ZrVCu2Ga4 [P4mm]; DFT (PBEsol); V/N: 14.9 Å3/atom
Ba1 Mn4 P4 Y1 [P4/mmm, No. 123], at 4.5 GPa; DFT-LDA (remark: doubtful); V/N: 14.9 Å3/atom
Se (selenium) [R-3m, No. 166], at 8 GPa; rev-vdW-DF2; V/N: 20.8 Å3/atom [measured: Se (P21/c) at ambient pressure: volume 30.13 Å³/atom (diffraction)]
Mn4GeC2As [P-6m2]; DFT (r2SCAN); V/N: 11.4 Å3/atom
Al4 Sb2 Se1 Sn1 [I-42m, No. 121]; MACE-MPA-0 (machine-learned potential); c44: 26.72 GPa; polycrystalline Poisson's ratio ν (Hill average): 0.319; polycrystalline longitudinal sound velocity: 4.512 km s⁻¹; transverse elastic wave velocity in the polycrystal: 2.328 km s⁻¹; Θ_D (elastic): 253.6 K
Al3 As2 Ga1 P1 Sb1 [Imm2, No. 44], Imm2 site ordering, fraction of unlike pairs = 50%; BEEF-vdW (remark: doubtful: it includes the strain energy of another functional's geometry); E_form: -0.35 eV atom⁻¹
Ga1 Ir3 La2 Si4 [P-4m2, No. 115], at 3 GPa; DFT (r2SCAN); volumetric strain: -1.876 %
Bi1 N6 Nb2 [C2/m, No. 12], constrained to the Nb2BiO6 lattice; optB88-vdW; electronic density of states near the Fermi level (within about 0.2 eV): 0.967 states/eV per atom
SnSe2 (tin diselenide) [P63/mmc, No. 194]; SevenNet-l3i5 (machine-learned potential) (remark: doubtful: it includes the strain energy of another functional's geometry); E_form: -0.11 eV atom⁻¹ [measured: SnSe2 (P-3m1): formation enthalpy -124.7 kJ/mol, or -0.4308 eV/atom (298 K)]
Mg1 N5 Zr4 [I4/m, No. 87]; MS0; electronic density of states near the Fermi level (within about 0.2 eV): 0.214 states/eV per atom
Al1 Ga3 S1 Se3 [P3m1, No. 156], at 4.5 GPa; HSE06+D3(BJ); threshold energy for strong absorption (10 per micrometer): 3.599 eV; spectral reflectance at 589 nm: 23.06 %; refractive index at 589 nm: 2.847; k (589 nm): 0.000; refractive index at 193 nm: 2.563; k (193 nm): 2.478
ScBiS3 [R3c], +1% biaxial strain in the (0001) plane; PET-OMAD-S (machine-learned potential); V/N: 23.6 Å3/atom